Computed values

## tetragonal RbFeSe2 (I-4m2)
LDA results
remark: not the ground state
calculated band gap: 0.00 eV

## TaV (P4/nmm), 2 + 2 superlattice
r2SCAN results
calculated band gap: 0.00 eV

## orthorhombic GaAl2N3 (Immm), at p = 4 GPa
r2SCAN results
calculated band gap: 3.52 eV
measured: GaAl2N3 (alloy, P63mc): band gap = 4.87 eV (film, optical transmittance and reflectance)

## orthorhombic Y2SSe2 (Immm)
MVS results
calculated band gap: 1.75 eV